We ran DFT (LDA) on Ba2 Ir1 N1 Zn1 [P4/mmm] (+2% uniaxial strain along [110]) and found that its density of states N(E) averaged over approximately E_F ± 0.2 eV is 0.496 states/eV per atom. We ran DFT-r2SCAN on Ge1 Pt1 S1 [P213] and found that its hole effective mass (harmonic mean over directions) is 0.341 m_0 and its frequency of the highest optical mode at Γ in the computed cell is 352.5 cm⁻¹. We ran revTPSS on Cr6 N2 Pd1 Pt1 [Fm-3m] and found that its density of states N(E) averaged over approximately E_F ± 0.4 eV is 1.260 states/eV per atom. When Hg2 Mg4 S3 Te3 [P1] is calculated with PET-OMAD-S (machine-learned potential), the shear modulus (VRH average) is 13.33 GPa, the modulus of elasticity (Hill average) is 36.34 GPa, the frequency of the highest optical mode at Γ in the computed cell is 348.7 cm⁻¹, the Mg2HgTe3–Mg2HgS3 mixing energy (Cc endmembers as reference) is 42.93 meV/atom, the Voigt-Reuss-Hill Poisson ratio ν_VRH is 0.363 and the longitudinal wave velocity of the polycrystalline aggregate is 3.589 km/s. We ran WC on Au1 Cu1 Y2 [Fm-3m] and found that its V/N is 21 Å³/atom. When Li1 Pd1 Si1 Y1 [F-43m] is calculated with SevenNet-0 (machine-learned potential), the longitudinal wave velocity of the polycrystalline aggregate is 4.271 km/s, the transverse sound velocity v_t of the polycrystalline aggregate is 1.341 km/s and the Debye characteristic temperature from elastic data is 176.9 K. When Ag1 Cu1 Ge1 S3 Se1 Sr1 [P1] (at 2 GPa) is calculated with DFT-PBEsol, the min. optical phonon freq. at Γ (imag. as negative) is 43.25 cm⁻¹. When AlGa4N5 [I4/m] is calculated with PET-OMAD-S+D3(BJ) (machine-learned potential), the min. optical phonon freq. at Γ (imag. as negative) is 179.4 cm⁻¹. When Au3 Co1 Ni2 O6 [C2/m] is calculated with DFT-HSE06 (remark: not the ground state; doubtful), the V/N is 11 Å³/atom. We ran N12 on SrCu2Ga [R-3m] and found that its V/N is 20 Å³/atom. As measured, it has a volume of 20.96 Å³/atom (diffraction). When Au1 Ti3 [P4/mmm] (+1% biaxial strain in the (001) plane) is calculated with DFT-r2SCAN (remark: without LO-TO splitting), the highest optical phonon frequency at Γ is 280 cm⁻¹. We ran AM05 on RbTcF6 [Fm-3m] and found that its heat of formation is -2.3 eV per atom. When WRh [Pmma] is calculated with optB88-vdW, the calculated band gap E_g is 0.0 eV. Measurements on WRh (phase not stated) find a band gap of 0 eV (a metal, no gap). We ran DFT (LDA) on La2PdNiSb2 [P-6m2] and found that its density of states N(E) averaged over approximately E_F ± 0.2 eV is 0.517 states/eV per atom. When Ba1 Ca1 H1 P1 [P63mc] is calculated with DFT-r2SCAN (remark: without LO-TO splitting), the highest optical phonon frequency at Γ is 903 cm⁻¹. When Cs3Au3P2 [R-3m] (+0.75% uniaxial strain along [11-20]) is calculated with DFT-HSE06 (remark: without LO-TO splitting), the highest optical phonon frequency at Γ is 301 cm⁻¹.